DFT results

Calculations on β-HNb with r2SCAN+rVV10 yield a density of electronic states g(E) within roughly 0.2 eV on either side of the Fermi level of 0.254 states/eV per atom and an average band velocity magnitude at E_F of 6.548 10⁵ m/s. Calculations on orthorhombic ordered Hf0.75Zr0.25 (Pmm2) with DFT-HSE06 (remark: doubtful: it includes the strain energy of another functional's geometry) yield a formation enthalpy of 0.00 eV/atom. Calculations on monoclinic Pb5Se6Zn (C2/m) with DFT-PBEsol (remark: without LO-TO splitting) yield a highest Γ-point phonon frequency of 156 1/cm. With r2SCAN+D3(BJ)-ATM, we obtain for monoclinic Ga2InN5Sc2 (C2/m) an average electronic part of the relative permittivity of 8.179 and a long-wavelength refractive index n_∞ averaged over polarisation directions of 2.860. Calculations on orthorhombic Br4CsLi2Rb (Amm2) with DFT-PBEsol (remark: doubtful) yield a hole eff. mass (directional harmonic avg.) of 1.147 mₑ. With DFT-PBEsol, we obtain for rhombohedral O2PbV (R-3m) (-1% uniaxial deformation along [11-20]) a net magnetization of 0.45 μB/atom. With DFT-r2SCAN, we obtain for NaAuGeSe2 (P2/c) a formation enthalpy of -0.46 eV/atom. With rVV10, we obtain for monoclinic ordered Hf0.5Ti0.5Te2 (P2/m) (under 1.5 GPa) (remark: without LO-TO splitting) a highest Γ-point phonon frequency of 235 1/cm. With DFT-PBEsol, we obtain for LiRhS2 (R-3m) a C13 of 44.32 GPa, a C33 of 77.10 GPa, a C44 of 22.15 GPa, a VRH Poisson's ratio of 0.307, a longitudinal wave velocity of the polycrystalline aggregate of 5.013 km s⁻¹ and a transverse sound velocity v_t of the polycrystalline aggregate of 2.646 km s⁻¹. With PET-OMat-S (machine-learned potential), we obtain for orthorhombic Mo3Ta5 (Pmm2) a polycrystalline shear modulus in the Voigt-Reuss-Hill approximation of 59.52 GPa, a Young's modulus E in the Hill approximation of 163.2 GPa, a VRH Poisson's ratio of 0.371, a longitudinal wave velocity of the polycrystalline aggregate of 4.497 km s⁻¹, a transverse sound velocity v_t of the polycrystalline aggregate of 2.035 km s⁻¹ and a Debye temperature from elastic constants of 264.5 K. With WC, we obtain for triclinic Cd5S4Te2Zn (P1) (remark: doubtful: it includes the strain energy of another functional's geometry) a formation enthalpy of -0.52 eV/atom. With LAK, we obtain for tetragonal GaIn5P6 (P-4m2) a theoretical minimum direct band gap of 1.629 eV. With DFT-PBEsol, we obtain for monoclinic Br3ClCs2Hg (Cm) (remark: doubtful: it relaxed to a cell whose proportions differ from the given one's by over 8%) a formation enthalpy of -1.39 eV/atom. With r2SCAN+SOC, we obtain for tetragonal AlW2 (I4/mmm) a density of electronic states g(E) within roughly 0.2 eV on either side of the Fermi level of 0.701 states/eV per atom and an average band velocity magnitude at E_F of 3.875 10⁵ m/s. Calculations on monoclinic Ag2Br4Pb (C2/m) (-0.75% biaxial strain parallel to (010)) with DFT-HSE06 yield a cell volume per atom of 33.9 Å^3/atom. With DFT-PBEsol, we obtain for triclinic Bi3Cs2RbSSe3Te2 (P1) a cell volume per atom of 34.1 Å^3/atom. Calculations on CsSnSb (R3m) with DFT-PBEsol (remark: doubtful: the gap is so narrow that the bands may be inverted) yield a hole eff. mass (directional harmonic avg.) of 0.184 mₑ. Calculations on trigonal Sb2Sc3Te (P-3m1) with DFT-r2SCAN yield a cell volume per atom of 25.5 Å^3/atom. With HSE12s, we obtain for HfTeH2 (R3m) a cell volume per atom of 13.5 Å^3/atom. Calculations on trigonal C6GeSi5 (P31m) with GW (G₀W₀@r2SCAN) yield a theoretical minimum direct band gap of 3.216 eV. With DFT-HSE06, we obtain for tetragonal Ag2ScZn (P4mm) a density of electronic states g(E) within roughly 0.2 eV on either side of the Fermi level of 0.418 states/eV per atom and an average band velocity magnitude at E_F of 5.318 10⁵ m/s. With DFT-HSE06, we obtain for cubic InPd3 (Pm-3m) (+2% uniaxial deformation along [001]) a theoretical band gap E_g of 0.00 eV. With PET-OMat-S (machine-learned potential), we obtain for rhombohedral LiNbO3 (R3c) (remark: without LO-TO splitting) a highest Γ-point phonon frequency of 851 1/cm. Measurements on LiNbO3 (R-3) find a highest zone-centre phonon of 738 cm⁻¹ (powder, Raman scattering). Calculations on trigonal CaClO6Tl (P312) with r2SCAN+D3(BJ)-ATM yield a theoretical band gap E_g of 1.36 eV.